Simulation summary

GaIn2PSb2 (space group I-4m2) by revTPSS => volume 29.8 Å³/atom
NbTiSi2 (space group Cmmm) by LAK => density of states within about 0.2 eV of the Fermi level 0.438 states/eV per atom
WHfO4 (space group P21/c), +1% uniaxial strain along [010] by DFT-LDA => density of states within about 0.4 eV of the Fermi level 0.553 states/eV per atom, energy relative to the unstrained cell 0.355 meV/atom, uniaxial stress, positive in tension 1.111 GPa
D019 Rh3Mo by PET-OMat-S (machine-learned potential) => volume 14.3 Å³/atom; vs lab value: volume 14.02 Å³/atom (diffraction)
Cs2Pb2Br3Cl3 (space group R-3m), +2% biaxial strain in the (0001) plane by GGA-PBEsol => strain normal to the (0001) plane -2.708 %
Zn3SeTe2 (space group Imm2) by r²SCAN => density 5.538 g/cm³, mean distance to the nearest neighbour 2.523 Å, lattice constant a 4.223 Å, lattice constant b 12.66 Å, lattice constant c 5.949 Å, mean distance from the Zn site to its 4 nearest neighbours 2.584 Å
Sn3As4 (space group P-43m) by GGA-PBE => bulk modulus 35 GPa
2H-chromium diselenide, +2% biaxial strain in the (0001) plane, other dimensions held by r2SCAN+rVV10 => lowest optical phonon at the zone centre (negative if imaginary) 22.80 cm⁻¹
nitratine (NaNO3) (space group R-3c) by mBJ (remark: doubtful) => mean electron effective mass 5.16 m_e
SnGeRhVTe6, two-dimensional (2D) nanosheet, +2.4% biaxial strain in its plane by HSE (remark: doubtful) => electron affinity 4.34 eV
ordered GaAs0.75Sb0.25 (space group Pmm2) by RPBE => calculated band gap 0.00 eV; vs lab value: GaAs0.75Sb0.25 (alloy, F-43m): band gap 1.08 eV (film, 300 K, photoemission)
ZrSiC2 (space group P63mc) by GGA-PBEsol (remark: without LO-TO splitting) => highest zone-center phonon frequency 797 cm-1